First-principles data

Compound & Space group & System & Method & Volume per atom [Å³/atom] & observed \\
\hline
ordered HgS$_{0.5}$Te$_{0.5}$ & P$\bar{4}$m2, no. 115 & +0.5% uniaxial strain along [001] & Stillinger-Weber (force field) & 29.1 & - \\
Pb$_{2}$NbSnO$_{6}$ & I4/m, no. 87 & - & WC & 14.0 & - \\
LaYAl$_{2}$O$_{6}$ & P4/mmm, no. 123 & - & PBE & 10.7 & - \\
ordered Ge$_{0.25}$Si$_{0.75}$O$_{2}$ & P$\bar{4}$m2, no. 115 & at 3 GPa & PBE & 17.8 & - \\
ordered BaPd$_{2}$P$_{0.5}$Sb$_{1.5}$ & P4mm, no. 99 & - & PET-OMat-S (machine-learned potential) & 25.0 & - \\
cubic perovskite LaAlO$_{3}$ & - & +2% uniaxial strain along [001] & PBE & 11.2 & unstrained LaAlO3 (Pm-3m): volume = 11.08 Å³/atom (diffraction) \\
MgSiN2 & P-6m2 & - & r²SCAN+rVV10 & 12.9 & - \\
NbWMo$_{2}$S$_{8}$ & Imm2, no. 44 & +0.5% biaxial strain in the (010) plane & vdW-DF & 20.4 & - \\
1:2 ordered perovskite Ba$_{3}$MgNb$_{2}$O$_{9}$ & - & - & PBEsol & 13.5 & volume = 13.64 Å³/atom (diffraction) \\
Si$_{6}$C$_{5}$Ge & Cm, no. 8 & +1.6% uniaxial strain along [001] & CHGNet 0.3.0 (machine-learned potential) & 11.9 & - \\
Y$_{2}$MnCoPb$_{2}$ & P$\bar{4}$m2, no. 115 & - & PET-OMat-S (machine-learned potential) & 23.3 & - \\
Hg2SSe & R3m & - & r²SCAN & 28.0 & - \\
A15 Nb$_{3}$Ga & Pm$\bar{3}$n, no. 223 & - & PET-OMAD-S (machine-learned potential) & 16.8 & volume = 17.21 Å³/atom (diffraction) \\
TaSn & P63/mmc & - & PBEsol & 25.9 & - \\
ordered Mg$_{2}$Ge$_{0.5}$Sn$_{0.5}$O$_{4}$ & P2/m, no. 10 & - & r²SCAN & 10.4 & - \\
Ca$_{2}$Cd$_{2}$AlAs & P$\bar{6}$, no. 174 & +0.5% biaxial strain in the (0001) plane & PBEsol & 23.2 & - \\
ScBN$_{2}$ & P4/mmm, no. 123 & - & SCAN & 9.3 & - \\
GaAl3Sb4 & I-42m & - & MACE-MPA-0 (machine-learned potential) & 29.9 & - \\
ω-Nb & - & - & GFN1-xTB (tight binding) & 19.9 & Nb (Im-3m): volume = 18.56 Å³/atom (diffraction) \\
A15 V3Ga & Pm-3n & - & SevenNet-l3i5 (machine-learned potential) & 13.7 & - \\
Ga$_{4}$PN$_{2}$Sb & I$\bar{4}$2m, no. 121 & - & PBEsol & 17.0 & - \\
Ge$_{5}$Si$_{7}$ & P3m1, no. 156 & - & PBEsol & 21.2 & - \\
LaNiSi & I4$_{1}$md, no. 109 & -1% biaxial strain in the (001) plane & LDA & 19.0 & - \\
AlB2N3 & Cmc21 & at 12 GPa & PBE & 7.0 & - \\